Computed values

| crystal | space group | case | theory | remark | result | experimental value |
|---|---|---|---|---|---|---|
| ordered AlP0.8Sb0.2 | I-4m2 | - | HSE06 | - | theoretical E_gap 1.3 eV | - |
| Cu2 Ni3 Y1 | P6/mmm | ε_biax = +0.75% in the (0001) plane | HSE12s+SOC | - | atomic volume 14 Å³ per atom | - |
| Hg2 I2 O4 P1 Sb1 | Pm | - | vdW-DF2 | - | heat of formation -0.9 eV/atom | - |
| Co2B | I4/mcm | - | TM | - | heat of formation -0.3 eV/atom | - |
| hcp indium metal | - | - | r²SCAN | without LO-TO splitting | maximum zone-center phonon frequency (no LO-TO splitting) 119 cm-1 | - |
| Ag1 Al1 S1 Se1 | Cc | - | PBEsol | - | direction-averaged optical dielectric constant 6.747; orientationally averaged refractive index in the long-wavelength limit 2.598 | - |
| Ca4Si2SeS7 | Pm | - | PBEsol | - | direction-averaged optical dielectric constant 5.454; orientationally averaged refractive index in the long-wavelength limit 2.335 | - |
| F3 Na3 O3 W1 | R3 | - | PBEsol | - | bulk elastic modulus 47 GPa | - |
| YMoSn | P4/nmm | - | r²SCAN | - | atomic volume 23 Å³ per atom | - |
| Cd2Mg3ZnTe6 | P1 | - | PBEsol | - | direction-averaged optical dielectric constant 7.015; orientationally averaged refractive index in the long-wavelength limit 2.649 | - |
| yttrium dialuminide | P6/mmm | ε_biax = +2% in the (0001) plane | LDA | without LO-TO splitting | maximum zone-center phonon frequency (no LO-TO splitting) 340 cm-1 | - |
| Ge1 La4 Pt2 Si5 | Fmm2 | - | HSE06 | - | heat of formation -1.1 eV/atom | - |
| Cl1 I3 Rb2 Zn1 | Immm | - | EV93 | - | direction-averaged optical dielectric constant 3.533; orientationally averaged refractive index in the long-wavelength limit 1.880 | - |
| Se3 Sn1 Te1 Zr1 | P3m1 | - | r²SCAN+rVV10 | - | N(E) within ~0.2 eV of EF 0.174 states/eV per atom | - |
| ε-indium(II) selenide | - | - | HSE06+D3(BJ) | - | theoretical E_gap 1.2 eV | band gap = 1.31 eV (4 K, near-band-edge photoluminescence peak) |
| MgZrN2 | R-3m | - | PBEsol0 | - | theoretical E_gap 2.7 eV | - |
| Ta3Ru2In3 | P-62m | - | PET-MAD-S 1.6 (machine-learned potential) | without LO-TO splitting | maximum zone-center phonon frequency (no LO-TO splitting) 198 cm-1 | - |
| CaHfSb | P4/nmm | - | rev-vdW-DF2 | doubtful: it includes the strain energy of another functional's geometry | heat of formation -0.7 eV/atom | - |
| Au1 F6 N1 O2 | P2/m | - | rVV10 | doubtful | hole conductivity effective mass (directional harmonic mean) 3.157 m_e | - |
| Al1 Ga2 Ir2 Ni1 Ti3 | Amm2 | - | r²SCAN | - | heat of formation -0.8 eV/atom | - |
| Cd2 Hg3 S3 Se2 | Imm2 | - | PET-OMat-S (machine-learned potential) | - | lowest optical-branch frequency at the BZ center (negative for an imaginary mode) 23.14 cm-1 | - |
| Al6 B1 Ga1 N8 | F-43m | - | PBEsol | - | bulk elastic modulus 211 GPa | - |
| La3 Zn2 | Immm | - | LDA | - | N(E) within ~0.2 eV of EF 1.340 states/eV per atom | - |
| Br1 Li1 O2 Sr2 | R-3m | - | PBEsol | - | heat of formation -2.4 eV/atom | - |
| K1 Li1 Te1 | Pnma | - | r²SCAN+SOC | - | theoretical direct band gap 2.970 eV | - |
| MgS2 | Pa-3 | -1% biaxial strain in the (001) plane | r²SCAN+D3(BJ) | - | theoretical direct band gap 2.906 eV | - |
| Ni3 Rh1 | I4/mmm | - | PBEsol+SOC | - | N(E) within ~0.2 eV of EF 1.478 states/eV per atom; maximum site-projected spin moment 0.698 μB; maximum magnitude of the site-projected orbital moment 0.050 μB | - |
| As4 Ge1 Hg2 Sn1 | I-4 | - | PBEsol | metallic, and in good metals electrons carry most of the heat; the lattice part leaves out scattering by electrons, so may be too high | lowest optical-branch frequency at the BZ center (negative for an imaginary mode) 21.66 cm-1; basal-plane (⊥ c) lattice thermal conductivity at T = 300 K 1.454 W/(m·K) | - |
| Ag1 Ti1 Zr1 | I4mm | - | PBEsol | - | lowest optical-branch frequency at the BZ center (negative for an imaginary mode) 124.8 cm-1; phonon-limited in-plane resistivity ρab at 300 K 30.28 micro-ohm cm; phonon contribution to the c-axis resistivity at 300 K 19.80 micro-ohm cm; electron-phonon coupling constant λ 0.323; mean free path of electrons at 300 K 6.973 nm | - |
| Ag1 Ga2 Pd1 Ti2 | P-6m2 | under 12 GPa | r²SCAN+SOC | - | atomic volume 15 Å³ per atom | - |
| Al2 In1 P3 | Pmn21 | - | LDA | - | theoretical E_gap 1.0 eV | - |
| Mo1 Nb2 P4 Ta1 | P3m1 | cell parameters taken from TaW2MoP4 | r²SCAN | - | mean nearest-neighbour distance 2.467 Å; avg. NN distance at the Nb site (6 neighbors) 2.490 Å | - |